Calculated properties

When Ca3AsBr3 in Pm-3m (on the lattice of Ca3AsCl3) is calculated with PBE0@PBE, the theoretical minimum vertical band gap is 3.060 eV.

We ran PBEsol on Ca2AlNbO6 in P4/mmm and found that its theoretical minimum vertical band gap is 1.713 eV.

When CuAu-type In0.5Ga0.5P (+1.5% uniaxial strain along [110], other dimensions held) is calculated with TASK, the theoretical minimum vertical band gap is 2.006 eV. In the lab, unstrained In0.5Ga0.5P (alloy, F-43m) shows a band gap of 1.98 eV.

When GaAl2P3 in P3m1 is calculated with HSE06, the theoretical minimum vertical band gap is 3.157 eV.

We ran GW (G0W0@PBE) on ordered In0.5Al0.5N in P3m1 (-1% uniaxial strain along [0001]) and found that its theoretical minimum vertical band gap is 1.855 eV. When In0.5Al0.5N (alloy, wurtzite, P63mc) is measured, the optical gap is 2.56 eV (film, sputtered on sapphire, degenerate n-type 10^20-10^21 cm-3, Burstein-Moss shifted).

We ran HSEsol on 15R-SiC (+2.4% biaxial strain in the (0001) plane) and found that its theoretical minimum vertical band gap is 4.178 eV. In the lab, unstrained SiC (3C, F-43m) shows a smallest direct gap of 6.0 eV (298 K).

We ran LAK on NaLiCrO4 in Cmcm (+2.25% shear strain between [001] and [100]) (remark: doubtful) and found that its theoretical minimum vertical band gap is 2.453 eV.

We ran PBE0 on SiO2 in Fddd (+1% uniaxial strain along [100]) and found that its theoretical minimum vertical band gap is 8.245 eV. Experimentally, unstrained SiO2 (P42/mnm) has an optical gap of 8.75 eV (single crystal, 290 K, optical absorption threshold).

We ran PBE on Cu3AgBr4 in P-43m (+1% biaxial strain in the (001) plane) and found that its theoretical minimum vertical band gap is 0.369 eV.

We ran PW91 on ordered AlP0.5Sb0.5 in R3m (-0.8% biaxial strain in the (11-20) plane) and found that its theoretical minimum vertical band gap is 0.383 eV.

We ran PBE on NaNbO3 in R3m and found that its theoretical minimum vertical band gap is 3.413 eV. In experiments on NaNbO3 (Pbcm), the smallest direct gap is 4.45 eV (295 K, spectroscopic ellipsometry).

When chalcopyrite AgAlTe2 is calculated with r²SCAN+rVV10, the theoretical minimum vertical band gap is 1.510 eV. In the lab, it shows a band gap of 2.27 eV (300 K, room-temperature measurement quoted from Tell et al.).

When PbAl2HfO6 in I-42m (at 10 GPa) is calculated with PBEsol, the theoretical minimum vertical band gap is 3.207 eV.

We ran GW (G0W0@PBE) on alpha-SnSe in Pnma and found that its theoretical minimum vertical band gap is 0.954 eV. In the lab, it shows a smallest direct gap of 1.2 eV (orthorhombic, 300 K).

We ran HSEsol on ordered MoSe1.75Te0.25 in Pm and found that its theoretical minimum vertical band gap is 1.457 eV.

When cubic SrTiO3 in Pm-3m (on the lattice of BaTiO3) is calculated with HSE06, the theoretical minimum vertical band gap is 3.409 eV. Experiment gives unstrained SrTiO3 (cubic perovskite, Pm-3m) a smallest direct gap of 3.75 eV.

When an isolated sheet of InBiSb4Se6Te3 (+2.4% biaxial strain in its plane) is calculated with HSE06@PBE, the theoretical minimum vertical band gap is 1.283 eV.

When ordered GaTe0.5S0.5 in P-6m2 (-1.5% biaxial strain in the (0001) plane) is calculated with HSE06, the theoretical minimum vertical band gap is 0.698 eV.

We ran LDA on an isolated sheet of SnPtSe4 and found that its theoretical minimum vertical band gap is 1.252 eV.

When Pb4Te3Se in P-43m is calculated with HSE06+D3(BJ), the theoretical minimum vertical band gap is 1.078 eV.

When Mn2HfTiO6 in R3 is calculated with HSE06, the theoretical minimum vertical band gap is 2.757 eV and the maximum site-projected spin moment is 4.462 μ_B.

We ran LDA on Li3NbO4 in Pnma (on the lattice of Li3VO4) and found that its theoretical minimum vertical band gap is 5.327 eV.

We ran PBEsol on a sheet of Mo2SSe3 and found that its theoretical minimum vertical band gap is 1.602 eV.

We ran HSE06@PBE on Tl2Na2PBr in P4mm and found that its theoretical minimum vertical band gap is 0.922 eV.